Compound	Space group	Case	Method	Result	observed
Ga$_2$B$_3$P$_5$	Imm2	-	GGA-PBEsol	formation energy -0.25 eV per atom	-
ScGaGeSiO$_7$	P1	biaxially strained by -1% in the (001) plane	MACE-MPA-0 (machine-learned potential)	energy relative to the unstrained cell 1.666 meV/atom; mean in-plane stress, positive in tension -2.303 GPa	-
RbInS$_2$	I-42d	-	GGA-PBEsol	density 3.702 g/cm³; mean distance to the nearest neighbour 2.664 Å; lattice constant a 7.362 Å; lattice constant c 8.752 Å; mean distance from the Rb site to its 4 nearest neighbours 3.259 Å	-
NaZn2	P6/mmm	-	revPBE	volume 19.4 Å³ per atom	-
NiSi (nickel monosilicide)	Pmmn	-	r²SCAN	volume 11.3 Å³ per atom	NiSi (Pnma): volume = 12.09 Å³/atom (diffraction)
HfNbO4	P-4m2, no. 115	-	GGA-PBEsol	lattice constant a 3.548 Å; lattice constant c 5.039 Å; density 8.778 g/cm³; mean distance to the nearest neighbour 2.055 Å; shortest distance from Nb to another atom 2.041 Å	-
Mg2SnSiO6	R3	+3% biaxial strain in the (0001) plane	GGA-PBE	lowest optical phonon at the zone centre (negative if imaginary) 176.8 cm⁻¹; mean electronic relative permittivity 3.734; long-wavelength refractive index (mean over directions) 1.932; birefringence (extraordinary less ordinary index) -0.139	-
GaYN2	Cm	-	PET-MAD-S 1.6 (machine-learned potential)	bulk modulus 129 GPa	-
SrAl$_2$ZrO$_6$	R32	-	GGA-PBEsol	computed band gap 3.54 eV	-
Ba2CoMoO6	Fm-3m, no. 225	-	SCAN	spin polarisation near the Fermi level -100 %; largest spin moment on one atom 2.698 μB	ordered moment = 2 μB (for Co, 4 K, neutron diffraction)
IrNiGe2	Pmn21	+1% biaxial strain in the (001) plane, other dimensions held	GGA-PBE	mean distance to the nearest neighbour 2.440 Å; shortest distance from Ir to its first shell of neighbours 2.444 Å; longest distance from Ir to its first shell of neighbours 3.066 Å	-
Cd$_2$PCl	P4mm	-	rev-vdW-DF2	formation energy -0.35 eV per atom	-
ordered Hf$_{0.5}$Ti$_{0.5}$S$_2$	P-3m1	biaxially strained by -2% in the (0001) plane	HSE06	computed smallest direct gap 1.214 eV	-
BiMn$_2$InO$_6$	R3	-	GGA-PBE	formation energy -1.49 eV per atom	-
LiPbSn	P6$_3$/mmc	-	LDA	formation energy -0.15 eV per atom	-
LaAlGe	I41md	-	rev-vdW-DF2	density of states within about 0.2 eV of the Fermi level 0.191 states/eV per atom	-